DFT results

cubic SrCu3Ge4O12 (Im-3) by r2SCAN+U => ΔE_f -1.7 eV per atom
Cs6HgO2 (P-31m), (11-22) surface by r2SCAN+rVV10 => specific surface energy 0.1 J/m²
monoclinic MgNiP2O7 (C2) by r2SCAN+U => bulk modulus B_0 140 GPa
trigonal Ca2Tl2N (P-3m1) by phonons alone in r2SCAN, at 300 K => electron MFP at room temperature from r²SCAN 4.9 nm
rock-salt PrN (Fm-3m) by r2SCAN+rVV10 => shear modulus G 99 GPa, elastic modulus 243 GPa
orthorhombic Y2Ni2In (Cmmm) by r2SCAN => ΔE_f -0.5 eV per atom
rhombohedral Rb3Au3Sb2 (R-3m) by r2SCAN => calculated band gap 1.4 eV
cubic Ho6Tl2C (Fm-3m) by r2SCAN, with independent particles => Im(ñ) of the film at 193 nm 1.75, Re(ñ) of the film at 193 nm 0.78
tetragonal ZrIn (P4/mmm) by r2SCAN => r2SCAN electron-phonon resistivity at room temperature in the lowest-resistivity direction 11.90 uOhm cm, maximum-to-minimum directional resistivity ratio from the r²SCAN functional 2.53, phonon-limited resistivity at 77 K from the Ziman formula (r2SCAN) 2.57 uOhm cm, temperature coefficient of the phonon-limited resistivity at room temperature in r2SCAN 0.355 % per K, Drude momentum relaxation time at room temperature calculated with r²SCAN 12.9 fs, Drude plasma frequency calculated with r2SCAN 5.05 eV
orthorhombic Ca2Si by r2SCAN+rVV10 => mean atomic volume 27 Å^3/atom
chalcopyrite LiGaTe2, temperature: 600, carriers: electrons, doping: 19 by r2SCAN => AMSET n-type PF_best/PF_worst at 600 K and the optimal doping for the best axis 1.6, peak n-type ZT at 600 K with an assumed lattice thermal conductivity 0.58, deformation potential Ξ of the conduction band 1.1 eV, AMSET input high-frequency relative permittivity 6.6, static dielectric constant used in AMSET 9.1, effective polar phonon energy 27 meV
YbAuIn (P-62m) by r2SCAN => net magnetization 0.0 μ_B/atom
Be2GeSiN4 (I-4) by r2SCAN+rVV10 => maximum M_2 (longitudinal acoustic mode) 0.56 10⁻¹⁵ s³/kg, Brillouin figure (n⁷p²/ρv)_max 12.7 10⁻⁹ m² s/kg, pressure derivative of the average refractive index (dn/dP) -1.19 10⁻³ per GPa, max. stress optical coefficient (SOC) 2.50 per TPa
Cu2TeSe3 (Cc) by strained cells' levels (r2SCAN, without spin-orbit coupling) => hole deformation potential Ξ_h 1.5 eV
orthorhombic MnCo3 (Pmmn) by r2SCAN => largest atomic magnetic moment 3.38 μ_B, μ_0M 2.23 T, absolute DOS spin polarization at E_F 69 %, energy advantage of parallel spin alignment over the best alternative arrangement 56 meV per magnetic atom; vs experiment: Co0.75Mn0.25 (alloy, Fm-3m): ordered moment 0.6 μB (for Co, average moment), saturation moment per atom 0.5 μB (magnetisation)
monoclinic Rb6AlSb3 (P2_1/m) by r2SCAN => calculated band gap 0.7 eV
trigonal Ta4MoC4 (P3m1) by r2SCAN, at 300 K with vibrations => V(300 K) from r2SCAN with phonon contributions 11.90 Å^3/atom
monoclinic Hf4CuSi4 (C2/m) by r2SCAN => mean atomic volume 16 Å^3/atom; vs experiment: volume 16.43 Å³/atom (296 K, diffraction)
rhombohedral ZnAlPS (R3m) by HSEsol => calculated band gap 2.5 eV
orthorhombic ScZr2Bi (Cmcm) by r2SCAN => mean atomic volume 24 Å^3/atom
monoclinic In4SbS8 (Cm) by r2SCAN+rVV10 (remark: the magnetic order is undecided) => net magnetization 0.1 μ_B/atom
Ti3O5 (C2/m) by r2SCAN => ΔE_f -3.2 eV per atom; vs experiment: formation enthalpy -2459.2 kJ/mol (A (low-temperature solid), 298 K)
orthorhombic Hf2Se (Pnnm) by r2SCAN => mass density 12.37 g/cm³, energy above the lowest-energy combination of other phases 84 meV atom⁻¹, cohesive energy of the solid 5.93 eV per atom, Fermi-level density of states 0.47 per eV per atom
rhombohedral HfZr2Co9 (01-15) (R-3m) by r2SCAN => workfunction 4.1 eV